First-principles data

Cd4PoTe3 [I-42m, tetragonal] by r2SCAN+rVV10 => net magnetic moment μ 0.0 μB per atom
SrSnAs2 [C2/c, monoclinic], (111) surface by r2SCAN+rVV10 => γ_surf 0.6 J m-2
Hg2SnS4 [I-4, tetragonal] by r2SCAN+rVV10 => mean atomic volume 25 Å3/atom
Cs7TlSbTe4F23 [P1, triclinic] by HSE => calculated direct band gap 3.01 eV
Ru3PtAl4 [Pmmm, orthorhombic], (010) surface by r²SCAN => γ_surf 2.4 J m-2
Li2Pd2Se [Pn-3m, cubic] by r²SCAN => density ρ 5.66 g/cm3, energy above the lowest-energy combination of other phases 334 meV atom⁻¹, cohesive energy 3.30 eV atom⁻¹
PrPa2O6 [P-3m1, trigonal], (01-12) surface by r²SCAN => γ_surf 1.1 J m-2
TaMo35N19 [Cm, monoclinic], V_N^{0} defect by r²SCAN => total magnetic moment difference (cell with one vacancy minus perfect cell) 0.00 Bohr magnetons
CaZr20Nb6N27 [Fm-3m, cubic] by r²SCAN => shear modulus 132 GPa, Young's modulus 341 GPa
FeTe [Cmc2_1, orthorhombic] by r2SCAN+rVV10 => mean atomic volume 28 Å3/atom; vs measured: FeTe (P63/mmc): volume 17.67 Å³/atom (diffraction)
3R-CuGaO2 by r²SCAN => r2SCAN electronic dielectric constant 5.49
MgHfZr4N6 [C2/m, monoclinic] by r²SCAN => bulk modulus K 248 GPa